Simulation summary

Compound; Symmetry; System; Theory; Remark; Result; experimental value
WP2 (100); Cmc21; 6.3 Å slab; GAM; -; work function 4.9 eV; -
ilmenite NiTiO3; R-3; Ge substituting for Ni, 1 in 8; PBEsol+DMFT; not the ground state; "largest lasting moment of a d shell in the paramagnet 1.865 μB; largest instantaneous moment of a d shell 1.906 μB"; -
ordered Mg0.5Cd0.25Zn0.25O; I-42m; -; HSE06 hybrid DFT; -; mean electron mass 0.30 m_e; -
VW4O12; I4/mmm; neutral vanadium interstitial, supercell of 34 atoms; r2SCAN meta-GGA; -; largest shift of a host atom 0.384 Å; -
Ba3Rh2O7; I4/mmm; neutral Rh vacancy, 24-atom cell; HSEsol; -; "net spin moment of the cell 7.125 μB; largest spin moment on one atom 1.331 μB"; -
Sr3La3ScSe8; R-3m; neutral La vacancy, 30-atom cell, from the pure elements; DFT (PBEsol); -; defect formation energy 3.1 eV; -
Sc2CuS2Te2O14; P-1; -; DFT (PBEsol); -; net moment 0.0 μB/atom; -
Mg2Ir5AlB2; P4/mbm; point defect Pt_Ir (4-fold site), 1 in every 20 substituted; DFT-LDA; doubtful: it includes the strain energy of another functional's geometry; substitution energy 0.0 eV; -
tetragonal YC2 (001); I4/mmm; 15.4 Å slab; DFT (PBEsol); -; work function 4.5 eV; -
AgCuF3; Pnma; (100) surface, 5.5 Å film; HISS; doubtful; net moment 0.2 μB/atom; -
NaMn3O6 (010); C2/m; 12.6 Å slab; DFT (PBEsol); -; surface energy 1.3 J/m2; -
RbCrSe2; R-3m; -; r²SCAN+rVV10; -; computed band gap 1.3 eV; -
CsRu2As2 (101); I4/mmm; 3.9 Å slab; MGGAC; doubtful; density of states within about 0.2 eV of the Fermi level 0.705 states/eV per atom; -
In5Ga3Te8; I4/mmm; neutral Ga vacancy (site 2 of 2), 32-atom cell, from the pure elements; r²SCAN+SOC; doubtful: it includes the strain energy of another functional's geometry; defect formation energy -0.1 eV; -
Zr5Sn3N; P63/mcm; neutral Zr vacancy (17-fold site), 36-atom cell; r2SCAN meta-GGA; -; density of states within about 0.4 eV of the Fermi level 0.524 states/eV per atom; -
TeSO4; Ima2; -; MS2; -; mean electron mass 0.72 m_e; -
Ba6Sn3Al2In; Cm; -; vdW-DF; doubtful: it includes the strain energy of another functional's geometry; energy of formation -0.4 eV/atom; -
BaCeI4; C2/c; point defect V_Ba^×, supercell of 24 atoms; DFT (PBEsol); -; "mean outward shift of the defect site's first shell of neighbours 0.032 Å; largest shift of a host atom 0.136 Å"; -
Sc4AsTe4; C2/m; -; r2SCAN meta-GGA; -; energy of formation -1.5 eV/atom; -
Ti5Nb3C4; Cm; neutral C vacancy (site 1 of 3), 24-atom cell, from the pure elements; r2SCAN meta-GGA; -; defect formation energy 2.9 eV; -
TiAu4 (101); I4/m; 6.7 Å slab; PET-OMat-S (machine-learned potential); -; surface energy 1.3 J/m2; -
Bi3GaO6; P21/c; -; HSE06 hybrid DFT; doubtful; hole mass (harmonic mean over directions) 2.070 m_e; -
Sr2AgCuO4; P4/mmm; -; DFT (PBEsol); -; energy of formation -1.7 eV/atom; -
pyrite-type PdN2; Pa-3; point defect V_Pd^×, supercell of 48 atoms; BLYP; -; "computed widest gap near the Fermi level 0.218 eV; computed gap between filled and empty levels 0.218 eV"; -
Ca2Pt3PdAl4; P-4m2; point defect V_Pd^×, supercell of 40 atoms; r2SCAN meta-GGA; -; density of states within about 0.4 eV of the Fermi level 0.423 states/eV per atom; -
CePtZn (001); Pnma; 4.0 Å slab; DFT (PBEsol); -; "density of states within about 0.2 eV of the Fermi level 2.763 states/eV per atom; spin polarisation near the Fermi level 71.14 %; largest spin moment on one atom 0.870 μB"; -
NiB2SiO6; R-3; Bi substituting for Ni, 1 in 7; r²SCAN+rVV10; -; "net spin moment of the cell 11 μB; largest spin moment on one atom 1.620 μB"; -
Ir2In3 (0001); P-3m1; 11.0 Å slab; DFT-LDA; -; surface energy 1.3 J/m2; -
MgZn3Sn2O8; C2/m; neutral Zn vacancy (6-fold site), 28-atom cell; mBEEF; -; "computed widest gap near the Fermi level 2.014 eV; computed gap between filled and empty levels 0.000 eV"; -
Sc3GeTe2 (001); Fddd; 6.0 Å slab; r2SCAN meta-GGA; -; work function 3.7 eV; -
Zn12SiGe5O24; P1; -; r2SCAN meta-GGA; -; mean distance from Ge to its 4 nearest neighbours 1.755 Å; -
TlHgCl3; Pnma; (010) surface, 8.6 Å film; HISS; -; computed band gap 4.4 eV; bulk TlHgCl3 (Pnma): band gap 2.74 eV (single crystal, 292 K, optical absorption edge)